## rhombohedral AlGa2Ni4Lu (#166), (10-10) in-plane biaxial strain of +1%
HSE06 hybrid DFT results
density of electronic states g(E) within roughly 0.2 eV on either side of the Fermi level: 0.329 states/eV per atom
E_strained − E_unstrained: 1.520 meV per atom
average in-plane stress (tensile positive): 1.765 GPa

## Lu2Si2O7 (Fd-3m), on the lattice of Sc2Si2O7
optPBE-vdW results
calculated electronic band gap: 5.29 eV
observed: unstrained Lu2Si2O7 (C2/m): optical gap = 7.15 eV (10 K, exciton peak in synchrotron VUV luminescence excitation)

## 4H-SiC, sheared by +3% between the [1-100] and [11-20] axes
MS2 results
calculated lowest direct band-gap energy E_dir: 3.570 eV
observed: unstrained SiC (cubic, F-43m): smallest direct gap = 6.0 eV (300 K)

## Y3CoZn2 (P4/mmm), at 3 GPa
DFT-LDA results
magnetic moment per atom: 0.02 μB/atom

## tetragonal GaKS2 (#122)
PET-OMAD-S (machine-learned potential) results
formation energy: -1.02 eV atom⁻¹

## Se2S (P21), -3.6% biaxial strain in the (001) plane
GLLB-SC results
remark: doubtful
electron effective mass m*: 0.58 m_0

## hexagonal NbB2 (#191), with the lattice vectors of CrB2
LDA+SOC results
density of electronic states g(E) within roughly 0.2 eV on either side of the Fermi level: 0.216 states/eV per atom
average Fermi velocity: 11.08 10⁵ m/s

## hexagonal Mg3Ir2Sc3 (#189)
r2SCAN meta-GGA results
incompressibility: 91 GPa